Calculations on hexagonal ordered ZnS0.5Se0.5 [P63mc] with PBE+D3(BJ) yield a theoretical band gap of 1.35 eV.
With PBE, we obtain for MgZnZr4O10 [Amm2] (remark: without LO-TO splitting) a top zone-centre optical mode of 690 1/cm.
With GFN1-xTB (tight binding), we obtain for trigonal NbW3S6Se2 [P3m1] a theoretical band gap of 0.00 eV.
Calculations on tetragonal YInF6 [P4/mmm] with LDA yield a lowest ω_opt(Γ) (< 0 if imaginary) of 25.60 1/cm.
Calculations on hexagonal Si3P4 [P63/m] (at 1 gigapascals) with PBE yield an a-axis lattice constant of 9.754 Å, a lattice constant c of 3.671 Å, a density of 2.285 g/cm³, an average nearest-neighbor distance ⟨d_NN⟩ of 2.250 Å, a shortest center-to-vertex distance in the P coordination polyhedron of 2.247 Å and a longest P bond length in the first coordination shell of 2.259 Å.
Calculations on a two-dimensional crystal of CrBr3 with PBE yield a largest single-site spin moment (m_max) of 2.776 μ_B.
With LDA, we obtain for trigonal NbWSe3Te [P3m1] ((0001) plane strained biaxially by -3%) a D(E) averaged from about 0.2 eV below to about 0.2 eV above E_F of 0.901 states/eV per atom.
With PBE, we obtain for TiGe [F-43m] an atomic volume of 24.9 A^3/atom.
Calculations on fluorite-type SnO2 with PBEsol yield an atomic volume of 11.6 A^3/atom. Experiment gives SnO2 (P42/mnm) a volume of 11.97 Å³/atom (diffraction).
Calculations on orthorhombic WVC2 [Pmm2] (shear strain of +1.2% between the [001] and [100] directions) with r²SCAN yield a theoretical band gap of 0.00 eV.
Calculations on GdNiP [P63/mmc] with PBE+U yield a total magnetic moment per atom of 2.42 Bohr magnetons per atom.
With MACE-MPA-0 (machine-learned potential), we obtain for In2NAs [P3m1] (-0.5% biaxial strain in the (0001) plane) an energy relative to the unstrained structure of 0.421 meV/atom and an average in-plane normal stress (+ tensile, − compressive) of -0.614 GPa.
With LDA, we obtain for TiSn2S6 [P-3m1] an effective mass of electrons of 0.86 m_e.
Calculations on zinc-blende GaAs [F-43m] (+2% biaxial strain in the (001) plane, other dimensions held) with PBE yield a theoretical band gap of 0.00 eV. Experiment gives unstrained GaAs (F-43m) a band gap of 1.42 eV (300 K).
With PBEsol, we obtain for monoclinic Pt2Pd2GeSi3 [Pm] ([010] axis strained by -2.25%, remaining dimensions unchanged) an average nearest-neighbor distance ⟨d_NN⟩ of 2.433 Å, a shortest center-to-vertex distance in the Pt coordination polyhedron of 2.401 Å and a longest Pt bond length in the first coordination shell of 2.931 Å.
With PBEsol, we obtain for trigonal GaAlNAs [P3m1] ((0001) plane strained biaxially by -0.8%) an a-axis lattice constant of 3.536 Å, a lattice constant c of 6.013 Å, a density of 4.735 g/cm³, an average nearest-neighbor distance ⟨d_NN⟩ of 2.055 Å, a shortest center-to-vertex distance in the N coordination polyhedron of 1.882 Å and a longest N bond length in the first coordination shell of 2.110 Å.
With PBEsol, we obtain for BaCaTi2O6 [P4/mmm] (-1% uniaxial strain along [001]) an energy relative to the unstrained structure of 1.095 meV/atom and a uniaxial stress (tension positive) of -2.878 GPa.
With PBE+D3(BJ), we obtain for AuO2 [P42/mnm] a D(E) averaged from about 0.2 eV below to about 0.2 eV above E_F of 0.313 states/eV per atom and a relative energy vs. the Cmcm polymorph of -105.7 meV/atom.
With SevenNet-l3i5 (machine-learned potential), we obtain for PbTiO2Te [P4mm] a C44 of 11.88 GPa, a Poisson's ratio (Voigt–Reuss–Hill average) of 0.355, a longitudinal wave speed c_L in a polycrystal of 3.745 km/s, a transverse wave speed c_T in a polycrystalline solid of 1.773 km/s and a Θ_D (elastic) of 218.6 K.
Calculations on hexagonal NbSeTe [P-6m2] (ordered, space group P-6m2, 5% unlike pairs) with PBE+D3(BJ) yield an enthalpy of formation of -0.62 eV atom⁻¹.
Calculations on hexagonal TiAl [P-6m2] with PET-OMat-S (machine-learned potential) (remark: without LO-TO splitting) yield a top zone-centre optical mode of 351 1/cm.
Calculations on rhombohedral Pb3LaTa3O12 [R3m] with PBEsol yield an effective mass of electrons of 0.70 m_e.
Calculations on tetragonal VWO5 [I4mm] with r²SCAN yield an enthalpy of formation of -2.23 eV atom⁻¹.
Calculations on cubic SrSnO3 [Pm-3m] with rev-vdW-DF2 yield an atomic volume of 14.0 A^3/atom. In experiments on SrSnO3 (Pnma), the volume is 13.07 Å³/atom (diffraction).